Simulation summary

Formula, Space group, Case, experiment, Functional, Remark, Result
MnNiTe₂O₈, "P3̄m1, No. 164", -, -, r2SCAN, doubtful: two programs disagree under PBEsol, theoretical electronic band gap 1.18 eV
Ba₂Ag₄Sn₃P (barium silver tin phosphide), "P4̄m2, No. 115", -, -, vdW-DF-cx, doubtful: it includes the strain energy of another functional's geometry, E_form -0.40 eV per atom
MgCd4Se2Te3, R3m, -, -, r2SCAN, -, length of lattice vector a 4.507 Å; c 55.11 Å; density 5.215 g/cm3; mean NN distance 2.730 Å
NbSn₂S₆ (niobium tin sulfide), "P3̄1m, No. 162", -, -, HSE06, -, theoretical electronic band gap 0.00 eV
L21 ZrCo₂Ga, -, +1% biaxial strain in the (001) plane, -, r2SCAN, -, atomic volume 13.9 A^3/atom
delta-Al₃Ni₂, "P3̄m1, No. 164", -, formation enthalpy = -282.42 kJ/mol (298 K), PBEsol, -, E_form -0.63 eV per atom
InAl₃S₄ (indium aluminum sulfide), "P6₃mc, No. 186", +3% biaxial strain in the (0001) plane, -, PBEsol+D3(BJ), -, theoretical electronic band gap 1.20 eV
intermetallic RuNi₂Al₃, "P4/mmm, No. 123", -, -, PBEsol+DMFT, -, largest long-lived d-shell local moment in the paramagnetic state 0.059 μ_B; maximum short-time (τ = 0) d-shell moment 1.344 μ_B; mass enhancement factor 1.145
Pb3Zn4S7, Cm, -, -, PBEsol, -, theoretical minimum direct energy gap 1.085 eV
BaCaTi₂O₆ (barium calcium titanium oxide), "Pmm2, No. 25", -2.4% biaxial strain in the (100) plane, -, GW (G₀W₀@r²SCAN), -, theoretical electronic band gap 3.62 eV
L12 Fe3Ga, Pm-3m, -1.5% uniaxial strain along [111], unstrained Fe3Ga (Pm-3m): volume = 12.45 Å³/atom (diffraction), r2SCAN, -, atomic volume 12.1 A^3/atom
PbGe2Se3, P21/m, on the lattice of PbSn2Se3, -, r2SCAN, -, theoretical electronic band gap 0.38 eV
Co5AlCu, I4mm, -, -, PBEsol+DMFT, -, largest long-lived d-shell local moment in the paramagnetic state 0.933 μ_B; maximum short-time (τ = 0) d-shell moment 1.645 μ_B; mass enhancement factor 2.325
intermetallic Pd₂Pt₆Zr, "Imm2, No. 44", -, -, PET-MAD-S 1.6 (machine-learned potential), -, Voigt–Reuss–Hill shear modulus 71.06 GPa; Young's modulus (Voigt–Reuss–Hill average) 190.0 GPa; Hill-averaged Poisson ratio 0.337; aggregate compressional wave velocity V_P 4.087 km s⁻¹; v_t (polycrystal) 2.026 km s⁻¹; elastic-constant Debye temperature T_D 270.3 K
BSe, "R3̄m, No. 166", at 4 GPa, -, PET-OMAD-S+D3(BJ) (machine-learned potential), -, atomic volume 14.2 A^3/atom
L12 TaIr3, Pm-3m, -, -, HSE06, -, density of states N(E) averaged over approximately E_F ± 0.2 eV 0.214 states/eV per atom; Fermi-surface average of v_F 8.448 10⁵ m/s; Voigt–Reuss–Hill shear modulus 246.2 GPa; Young's modulus (Voigt–Reuss–Hill average) 603.0 GPa; elastic stiffness c11 617.3 GPa; elastic stiffness c12 239.1 GPa
Cs₂LiYI₆ (cesium lithium yttrium iodide), "Fm3̄m, No. 225", +2% uniaxial strain along [110], -, TASK, doubtful, harmonic mean of the directional hole effective masses 1.056 m0
intermetallic La₂Pt₈NiPd, "P6/mmm, No. 191", +1% biaxial strain in the (10-10) plane, -, HSE06, -, density of states N(E) averaged over approximately E_F ± 0.4 eV 0.542 states/eV per atom
MnSnSe₄ (manganese tin selenide), "P2/m, No. 10", spins parallel, -, LDA, -, density of states N(E) averaged over approximately E_F ± 0.4 eV 0.496 states/eV per atom; DOS spin polarization near E_F -22.36 %; maximum local spin moment 2.421 μ_B
SnC₂O₄, "C2/c, No. 15", -1.5% biaxial strain in the (001) plane, -, rev-vdW-DF2, -, theoretical electronic band gap 2.42 eV
La₂MnPd₃P₄ (lanthanum manganese palladium phosphide), "P4̄m2, No. 115", -, -, SCAN+rVV10, not the ground state, total magnetic moment per atom 0.42 μB per atom
CSe₂, "R3̄c, No. 167", -, -, rVV10, -, E_form 0.67 eV per atom
CoIrSb₂O₈, "P1̄, No. 2", -0.75% biaxial strain in the (010) plane, -, r2SCAN, -, first-shell O bond distance (max.) 2.097 Å; ε_⊥ (normal to the (010) plane) 0.555 %
intermetallic Y₁₂InSn₃, "P4/mmm, No. 123", -, -, PBEsol, -, E_form -0.44 eV per atom
intermetallic Nb₃W₆Ta₂Mo, "Immm, No. 71", at 4.5 GPa, -, PBEsol, -, theoretical electronic band gap 0.00 eV
intermetallic Zr₄Ti₄CdAg₃, "I4mm, No. 107", on the lattice of Zr4Ti4CuAg3, -, r2SCAN, -, mean NN distance 2.825 Å; average of the 14 shortest interatomic distances from the Cd site 3.113 Å
Zn₂HgTe₃ (zinc mercury telluride), "P1, No. 1", -, -, Stillinger-Weber (force field), -, atomic volume 28.4 A^3/atom
C₂₃H₂₅NO₄, "P1̄, No. 2", -, -, HSE06+D3, -, length of lattice vector a 9.520 Å; lattice constant b 10.30 Å; c 11.02 Å; density 1.275 g/cm3; mean NN distance 1.146 Å; minimum first-shell distance around N 1.025 Å
intermetallic Ni₂PtAl₃, "P3m1, No. 156", -0.5% biaxial strain in the (10-10) plane, -, r2SCAN, -, atomic volume 13.3 A^3/atom
PtIn2GeO6, R3, +1.2% uniaxial strain along [0001], -, HISS+SOC, doubtful: the cell isn't fully relaxed, atomic volume 11.8 A^3/atom
L12 TiPd3, Pm-3m, -, -, optPBE-vdW, -, density of states N(E) averaged over approximately E_F ± 0.2 eV 0.682 states/eV per atom; Fermi-surface average of v_F 1.947 10⁵ m/s
MgAg2Zn, P4/mmm, -, MgAg2Zn (Fm-3m): volume = 16.78 Å³/atom (diffraction), r2SCAN, -, atomic volume 16.7 A^3/atom